Computed values

Compound  Space group  Case  observed  Functional  Remark  Result
SiS2  -  atomically thin sheet  -  DFT (PBE)  -  ionization energy 6.61 eV
hafnium zirconium titanium nitride (HfZrTiN3)  P3m1  Sc substitutional on Zr, 25% Sc-doped  -  DFT (PBEsol)  -  average DOS within approximately ±0.4 eV of the Fermi level 0.331 states/eV per atom
ordered Ge0.5Si0.5O2  Pmn21  (100) surface plane, 5.6 Å thick  -  DFT (PBEsol)  -  ionization energy 8.06 eV
lutetium scandium telluride (Lu5Sc3Te)  P-62m  -  -  SevenNet-0 (machine-learned potential)  -  Hill shear modulus 13.45 GPa; Young's modulus (Voigt–Reuss–Hill average) 37.39 GPa; elastic stiffness coefficient c11 82.00 GPa; elastic stiffness coefficient c12 54.21 GPa; elastic stiffness coefficient c13 40.38 GPa; elastic stiffness coefficient c33 78.86 GPa
copper oxide (CuO)  P42/mmc  -  -  rSCAN  -  average DOS within approximately ±0.2 eV of the Fermi level 0.551 states/eV per atom; average Fermi velocity 2.974 10⁵ m/s
Ni2PClBr2  Pmm2  -  -  PBE+D3(BJ)  -  unit-cell parameter a 3.479 Å; b 4.704 Å; lattice parameter c 7.396 Å; density ρ 4.715 g cm⁻³; mean nearest-neighbour (NN) spacing 2.341 Å; average spacing between neighboring layers 7.396 Å
barium copper scandium oxide (Ba2CuScO4)  P4/mmm  neutral Cu vacancy, supercell size: 32 atoms  -  DFT (PBEsol)  -  calculated widest gap in the density of states around EF 2.277 eV; calculated electronic gap between occupied and empty levels 0.000 eV
In2O3  C2/m  (110) surface, 9.5 Å film  In2O3 (Ia-3): electron affinity 4.5 eV  LAK  -  electron affinity χ 4.78 eV
manganese cobalt iron oxide (MnCoFe4O8)  F-43m  -  Co0.5Mn0.5Fe2O4 (Fd-3m): saturation moment per atom 0.53 μB (nanostructure, 4.2 K, VSM to 12 T)  DFT (PBE)  doubtful  magnetic moment 0.86 μB/atom
1T-SnSe2  -  atomically thin sheet, N = 2 layers  -  PBE+D3(BJ)  -  energy of cleavage 0.37 J/m^2
PtAsF  P3m1  -  -  r²SCAN+rVV10  -  effective mass of electrons 0.71 m_0
zirconium telluride (ZrTe5)  Cmcm  neutral Zr self-interstitial, Te-rich limit, 36-atom supercell  -  DFT-LDA  doubtful: it includes the strain energy of another functional's geometry  formation enthalpy 2.46 eV
ordered In0.8Ga0.2As0.4Sb0.6  Cm  Pb substitutional on In (site 3 of 4), 1 out of 12  -  r²SCAN+rVV10+SOC  doubtful: it includes the strain energy of another functional's geometry  ΔE_sub 1.08 eV
Ga5P2As3  Imm2  (100) surface, 5.9 Å film  bulk GaAs0.6P0.4 (alloy, F-43m): band gap 1.91 eV (300 K)  HSE06@PBE  -  calculated energy band gap 0.82 eV
ordered Hg0.5Zn0.5Te  P-4m2  -  -  DFT (PBE)  -  unit-cell parameter a 4.523 Å; lattice parameter c 6.450 Å
osmium ruthenium boride (OsRu3B8)  Amm2  Fe substitutional on Ru (site 2 of 2), 1 out of 9  -  DFT (r2SCAN)  doubtful: it includes the strain energy of another functional's geometry  ΔE_sub 0.78 eV